Simulation summary

crystal	space group	system	theory	remark	result	measured
lithium niobate-type FeTiO$_3$	-	(0001) biaxial strain, ε$_∥$ = +1%, ε$_⊥$ = 0	MACE-MPA-0 (machine-learned potential)	-	strain energy E$_s$ 2.482 meV/atom; mean in-plane stress σ$_∥$ (positive = tensile) 3.573 GPa	-
In$_3$Na	Pm-3m	with the lattice vectors of NaPb$_3$	LDA	doubtful	average electron speed at the Fermi level 10.05 10⁵ m/s	-
Ge3Si	P3m1	+2.4% biaxial strain in the (0001) plane	PBE0	-	calculated energy band gap 0.00 eV	-
W2Si3C5	I-4m2	-2% biaxial strain in the (001) plane	r2SCAN	doubtful	strain energy E$_s$ 11.59 meV/atom	-
LiCuS2	Pnnm	-1.5% biaxial strain in the (010) plane	PBEsol	-	strain energy E$_s$ 2.550 meV/atom; mean in-plane stress σ$_∥$ (positive = tensile) -1.617 GPa	-
Na2CO3	C2/m	-	GLLB-SC	doubtful	hole effective mass m$_h$* harmonically averaged over directions 4.027 m_0	-
CaF2	Fm-3m	-	PBE+D3	-	cell volume per atom 13.9 Å^3/atom	volume 13.50 Å³/atom (100 K, diffraction)
AgO	P42/mmc	+0.8% biaxial strain in the (001) plane	PBEsol	-	density of electronic states g(E) within roughly 0.2 eV on either side of the Fermi level 0.430 states/eV per atom; average electron speed at the Fermi level 3.676 10⁵ m/s; strain energy E$_s$ 0.443 meV/atom; mean in-plane stress σ$_∥$ (positive = tensile) 0.870 GPa	-
TiO$_2$ (titanium dioxide)	Fd-3m	-	PBE0	-	calculated energy band gap 5.72 eV	TiO2 (phase not stated): band gap 3.2 eV (pure)
YCs$_3$Br$_6$	Fm-3m	-	LDA	-	average electron effective mass 0.34 m_0	-
NiMnP	P-62m	(0001)-plane biaxial strain: -1.6%	PET-OMat-S (machine-learned potential)	-	cell volume per atom 11.2 Å^3/atom	-
Co2PtIrSi4	Pm	-	SCAN	-	density of electronic states g(E) within roughly 0.2 eV on either side of the Fermi level 0.219 states/eV per atom	-
CsN$_2$	I4/mmm	-	r2SCAN	-	cell volume per atom 25.8 Å^3/atom	-
AgLa$_2$Ge$_3$Si$_3$	Amm2	-	SevenNet-0 (machine-learned potential)	without LO-TO splitting	ω$_{max}$(Γ) 351 cm⁻¹	-
Ru$_2$SnPb$_3$O$_9$	P4/mmm	(110)-plane biaxial strain: +0.5%	PBEsol	-	max. atomic spin moment m$_s$ 1.222 μB; strain energy E$_s$ 0.512 meV/atom; mean in-plane stress σ$_∥$ (positive = tensile) 1.409 GPa	-
Sb2Se2Te	R-3m	-	HSE06@PBE	-	calculated energy band gap 0.45 eV	-
Ni5Ga2Al3	P4/mmm	-	PET-OMat-S (machine-learned potential)	-	ΔE$_f$ -0.53 eV atom⁻¹	-
tetragonal calcium titanate perovskite	-	-	r2SCAN	-	ΔE$_f$ -3.47 eV atom⁻¹	CaTiO3 (Pnma): formation enthalpy -397.4 kcal/mol
L11 CuPt	-	-2% [0001] uniaxial strain	PBE	-	cell volume per atom 13.9 Å^3/atom	-
B1 sodium bromide	-	(111)-plane biaxial strain: -1.5%	PBE+SOC	-	calculated energy band gap 4.05 eV	unstrained NaBr (Fm-3m): band gap 7.7 eV (single crystal)
CdZnC$_2$O$_6$	R-3	-	MACE-MPA-0 (machine-learned potential)	-	ΔE$_f$ -1.55 eV atom⁻¹	-
ZrS$_3$ (zirconium trisulfide)	P2$_1$/m	-	r2SCAN+D3(BJ)	-	calculated energy band gap 1.45 eV	optical gap 2.08 eV (ZrSe3 type, single crystal, indirect exciton gap, E perpendicular to b, optical absorption)
tetragonal perovskite potassium niobate	-	-	HSE06@PBE	-	calculated lowest direct bandgap 4.316 eV	-
BNbC2	R3m	-	PBE	-	softest optical mode frequency at q = 0 (negative if unstable) 160.8 cm⁻¹	-